DFT results

1. NbP (I4_1md), +2.25% biaxial strain in the (001) plane: PET-OMat-S (machine-learned potential) wavenumber of the lowest-lying optical phonon at the Brillouin zone centre (negative if imaginary) 173.3 cm⁻¹
2. TiTa5Pt6 (P2/m), at 12 GPa: PET-OMat-S (machine-learned potential) V/N 15.5 Å³/atom
3. Zn4S3Se (P3m1), +2% biaxial strain in the (0001) plane, other dimensions held: DFT-PBE harmonic mean of the directional hole effective masses 0.387 mₑ, strain-induced change in total energy 7.459 meV per atom, average in-plane stress (σxx + σyy)/2 (tensile > 0) 2.920 GPa
4. Ba2YCu5S6 (C2/m): DFT-PBE calculated energy band gap 0.91 eV
5. Sn3GeSi2N8 (Imm2), +3.38% shear strain between [001] and [010]: HSE06@PBE calculated energy band gap 1.99 eV
6. HfTiMoS6, free-standing 2D crystal: DFT-HSE06 calculated energy band gap 0.00 eV
7. HfZrN2 (C2/m), C2/m order with 50% unlike pairs: WC density of states within about 0.4 eV of the Fermi energy 0.319 states/eV per atom
8. Cs2TlGaCl6 (Fm-3m): DFT-PBEsol ΔEf -1.54 eV per atom
9. BaNiO3-type BaTiS3: SevenNet-0+D3(BJ) (machine-learned potential) V/N 22.3 Å³/atom [experimental value: volume = 22.92 Å³/atom (diffraction)]
10. CsCl-type RhMg (Pm-3m): DFT-PBEsol (remark: doubtful) density of states within about 0.2 eV of the Fermi energy 0.634 states/eV per atom
11. Ba2TiPbO6 (Amm2), -1.5% biaxial strain in the (001) plane: DFT-r2SCAN CBM effective mass 0.55 mₑ
12. MgO (Fm-3m): DFT-r2SCAN ε(0) 9.7 [experimental value: static permittivity = 9.65]
13. Mn3Pt (Pm-3m): LDA (VWN) (remark: not the ground state) density of states within about 0.2 eV of the Fermi energy 1.418 states/eV per atom, average band velocity magnitude at EF 3.065 10⁵ m/s, spin polarization near EF 11.59 %, maximum site-projected spin moment 0.393 μ_B [experimental value: ordered moment = 3 μB (for Mn, give or take 0.3, at 77 K, by neutron diffraction, on a powder)]
14. Hf2Ti3C5 (R-3m), +1% biaxial strain in the (0001) plane: DFT-r2SCAN V/N 11.3 Å³/atom
15. TaVSe5 (I4mm): PET-OMAD-S (machine-learned potential) V/N 35.9 Å³/atom
16. Mg4MnO5 (R-3m): PBEsol+U calculated energy band gap 2.50 eV
17. Pb2ZrTiO6 (P4mm): rev-vdW-DF2 harmonic mean of the directional hole effective masses 0.575 mₑ
18. NiPd (R-3m): DFT-PBEsol directionally averaged resistivity–mean free path product 4.848 10⁻¹⁶ Ω m², basal-plane resistivity scaling figure of merit (ρ0λ) 4.883 10⁻¹⁶ Ω m², ρ0λ along c 4.778 10⁻¹⁶ Ω m²
19. BaSrTi2O6 (Imm2): DFT-PBE lattice parameter along the a axis 5.678 Å, unit-cell parameter b 7.918 Å, cell length c 5.713 Å, theoretical density 5.388 g/cm³, average nearest-neighbour interatomic distance 2.062 Å
20. HgZnS2 (P6_3mc), +2.4% uniaxial strain along [11-20], other dimensions held: DFT-r2SCAN average nearest-neighbour interatomic distance 2.403 Å, shortest bond length from Zn to its first coordination sphere 2.332 Å, longest Zn–X distance (X = first-shell neighbor) 2.428 Å
21. ZrSi2O6 (C222), +3.6% biaxial strain in the (001) plane, other dimensions held: DFT-PBE CBM effective mass 0.82 mₑ
22. AuAl2 (Fm-3m), on the lattice of AuIn2: DFT-PBEsol calculated energy band gap 0.00 eV
23. BiTaO4 (I4_1/amd): DFT (LDA) calculated lowest direct bandgap 3.288 eV [experimental value: BiTaO4 (P-1): band gap = 2.77 eV (powder, UV-visible diffuse reflectance)]
24. AlInGa2O6 (P-3m1), -1% biaxial strain in the (0001) plane: PBEsol+D3 CBM effective mass 0.24 mₑ
25. ZrSn2S3Se3 (P3m1): PBE+D3(BJ) V/N 23.7 Å³/atom
26. rock salt ZrC: MACE-MPA-0 (machine-learned potential) (remark: without LO-TO splitting) highest optical phonon frequency at Γ 359 cm⁻¹ [experimental value: zone-centre TO phonon = 13 THz (zone-centre optical mode, TO and LO not distinguished)]
27. rock salt AgCl (Fm-3m), -0.5% biaxial strain in the (001) plane: DFT (LDA) V/N 19.1 Å³/atom [experimental value: unstrained AgCl (Fm-3m): volume = 21.33 Å³/atom (diffraction)]
28. Pb2SeTe (P-4m2): PBE+D3(BJ) calculated lowest direct bandgap 0.793 eV [experimental value: PbSe0.5Te0.5 (alloy, Fm-3m): band gap = 0.3 eV (300 K, optical gap)]
29. SrO2 (I4/mmm): MACE-MPA-0 (machine-learned potential) c44 33.18 GPa, ν_VRH 0.290, aggregate compressional wave velocity VP 5.519 km/s, transverse sound velocity vt of the polycrystalline aggregate 3.000 km/s, ΘD (elastic) 406.2 K
30. B5AlN5P (P3m1): MACE-MPA-0 (machine-learned potential) incompressibility 277 GPa
31. NaHgBr2 (R-3m): DFT-PBEsol density of states within about 0.2 eV of the Fermi energy 0.935 states/eV per atom, average band velocity magnitude at EF 1.997 10⁵ m/s
32. tetragonal SrZrO3 (I4/mcm), -3% uniaxial strain along [110], other dimensions held: DFT-PBE average nearest-neighbour interatomic distance 2.183 Å, shortest bond length from O to its first coordination sphere 2.062 Å, longest O–X distance (X = first-shell neighbor) 2.110 Å